With EAM (force field), we obtain for Fe3PtNi4 (R-3m) a bulk modulus of 172 GPa.
With PBEsol, we obtain for Al₃Ni₄Ti (Im3̄m, cubic) a bulk modulus of 175 GPa.
In the lab, CoSi (P213) shows a bulk modulus of 207 GPa. With PBEsol, we obtain for ε-cobalt monosilicide a bulk modulus of 242 GPa.
With PET-OMat-S (machine-learned potential), we obtain for ClSbSr₂ (P3m1, trigonal) a bulk modulus of 23 GPa.
Calculations on NbO₆Sr₂Ti (P4/mmm, tetragonal) with SevenNet-l3i5 (machine-learned potential) yield a bulk modulus of 163 GPa.
When TaC (Fm-3m) at ambient pressure is measured, the bulk modulus is 330 GPa (298 K, isothermal). Calculations on TaC (P63/mmc) (at 3 GPa) with SevenNet-0 (machine-learned potential) yield a bulk modulus of 255 GPa.
Calculations on scandium tantalate (P2/c, monoclinic) (at the lattice parameters of DyTaO₄) with PBEsol yield a bulk modulus of 110 GPa.
With PET-OMAD-S (machine-learned potential), we obtain for C₂N₂Nb₃V (R3m, rhombohedral) a bulk modulus of 288 GPa.